DFT results

PBEsol0 predicts that Pd2Si5GeP4 (P1) has a calculated band gap of 0.96 eV.
MACE-MPA-0 (machine-learned potential) predicts that Nb6CoRh (P-4m2) has a shear modulus (Hill average) of 75.06 GPa, a Young's modulus (Hill average) of 199.7 GPa, an elastic constant C11 of 341.4 GPa, an elastic constant C12 of 125.6 GPa, an elastic constant C13 of 125.3 GPa and an elastic constant C33 of 331.4 GPa.
MACE-MPA-0 (machine-learned potential) gives La4Sn2O (I4/mmm) a shear modulus (Hill average) of 26.31 GPa, a Young's modulus (Hill average) of 67.53 GPa, an elastic constant C11 of 96.44 GPa, an elastic constant C12 of 36.79 GPa, an elastic constant C13 of 30.32 GPa and an elastic constant C33 of 82.19 GPa.
PBEsol predicts that Mg3SSeTe (Imm2) (remark: without LO-TO splitting) has a top optical phonon of 328 cm⁻¹.
PET-OMAD-S (machine-learned potential) predicts that Ba2Si3O8 (P2_1) (+0.75% (001) biaxial strain) has a volume of 15.8 Å³ per atom. As measured, unstrained Ba2Si3O8 (P21) has a volume of 15.67 Å³/atom (diffraction).
MACE-MPA-0 (machine-learned potential) gives Al4InP2Sb3 (Imm2) (-0.75% uniaxial strain along [001]) an energy relative to the unstrained cell of 0.232 meV/atom and a uniaxial stress, positive in tension of -0.367 GPa.
HSE06+D3 predicts that Sb4TeSe3Cl4 (P3m1) (same cell size and shape as Sb4TeSe3Br4) has a mean electron mass of 0.27 electron masses.
PBEsol gives V2Sn3SSe9 (P3m1) a net moment of 0.15 μB per atom.
rVV10 gives C3H6CrN2O6 (P2_1/m) (-2.25% (001) biaxial strain) (remark: doubtful: the cell isn't fully relaxed) a volume of 9.9 Å³ per atom.
HSE06 predicts that RbPbBi (P63mc) has a calculated smallest direct gap of 0.550 eV.
r2SCAN predicts that Sc2Mn2Ga2C (C2/m) (-1.6% (001) biaxial strain) has a density of states within about 0.2 eV of the Fermi level of 0.498 states/eV per atom, an energy relative to the unstrained cell of 6.781 meV/atom and a mean in-plane stress, positive in tension of -4.751 GPa.
BEEF-vdW gives In2Ga3P4Sb (R3m) (under uniaxial strain of -4.5% in the [11-20] direction, other dimensions fixed) an energy relative to the unstrained cell of 18.34 meV/atom and a uniaxial stress, positive in tension of -5.404 GPa.
PBEsol predicts that In4BiAs2Sb (C222) (P-4m2 order) has a volume of 32.1 Å³ per atom.
PBEsol gives PdNiF6 (R-3) (parallel magnetic moments) a largest spin moment on one atom of 1.527 μB.
N12 predicts that FeCoRuGe (R3m) (remark: doubtful: it includes the strain energy of another functional's geometry) has an energy relative to the P3m1 order with 33% unlike pairs of -8.252 meV/atom.
r2SCAN+SOC predicts that Ti2ZrTaW4Si4 (Amm2) has a density of states within about 0.4 eV of the Fermi level of 0.641 states/eV per atom.
PET-OMat-S+D3(BJ) (machine-learned potential) gives C3H6N8 (P-1) (+1% (001) biaxial strain) a volume of 8.9 Å³ per atom. In the lab, unstrained C3H6N8 (P-1) shows a volume of 8.57 Å³/atom (150 K, diffraction).
r2SCAN-L gives Mg3HgS4 (P-43m) a hole mass (harmonic mean over directions) of 0.606 m_e.
SevenNet-l3i5 (machine-learned potential) predicts that Zn2In2N2SO (Pm) (remark: without LO-TO splitting) has a top optical phonon of 541 cm⁻¹.
PBEsol+DMFT predicts that inverse Heusler Fe2CoSi (F-43m) (+2% (001) biaxial strain) has a calculated band gap of 0.00 eV.
r2SCAN predicts that MgSnO3 (P4/mbm) has a median energy of the optical transitions of 9.569 eV.
PBEsol gives MgMnSe2 (P4/mmm) (at p = 2.5 GPa) (remark: not the ground state) a change in volume of -3.916 %.
HISS gives LaPd3B (Pm-3m) a calculated band gap of 0.00 eV.
HSE06 predicts that Sr3Mg3In2Ga (P-62m) has a calculated band gap of 0.00 eV.